Calculated properties

## NiAs-type TiS, In-on-Ti substitution, substituted fraction x = 1/18
rMS-RPBEl results
DOS within ~0.4 eV of E_F: 0.574 states/eV per atom

## alpha-Zn3V2O8, Ge-on-Zn substitution (site 1 of 2), substituted fraction x = 1/6
r2SCAN50 results
remark: doubtful
theoretical max. energy gap near E_F: 5.408 eV
experiment: undoped Zn3V2O8 (Cmce): band gap = 2.96 eV (powder, UV-vis absorption edge with integrating sphere)

## SrCa3Rh [P-1]
DFT (r2SCAN) results
lattice constant a: 6.877 Å
cell parameter along the b axis: 7.784 Å
c lattice constant: 7.924 Å

## BaAu2Ga2 [I4/mmm], neutral Ga vacancy, 25-atom cell, from the pure elements
DFT (r2SCAN) results
defect formation energy: 0.8 eV

## Co2 Rh2 Ru1 [P3m1], Fe-on-Co substitution (next to 12 Co), dopant: Fe, 6.25%
DFT (r2SCAN) results
DOS within ~0.4 eV of E_F: 1.127 states/eV per atom
degree of spin polarisation around E_F: -13.36 %
total magnetic moment per cell: 34.54 Bohr magnetons
largest single-site spin moment (m_max): 3.039 Bohr magnetons

## Mn5Si3-type Zr5Si3 [P63/mcm], Mn substituting for Si, 1 in 12
hybrid DFT (HSE06) results
ΔE_sub: 3.2 eV

## I3 Tl1 [Pnma], (001) surface plane, 19.1-Å-thick slab
DFT (r2SCAN) results
surface energy per unit area: 0.1 J m-2

## Pb5 S1 Te4 [R-3m], (11-20) surface plane, 4.5-Å-thick slab
DFT (r2SCAN) results
CBM depth below vacuum: 3.4 eV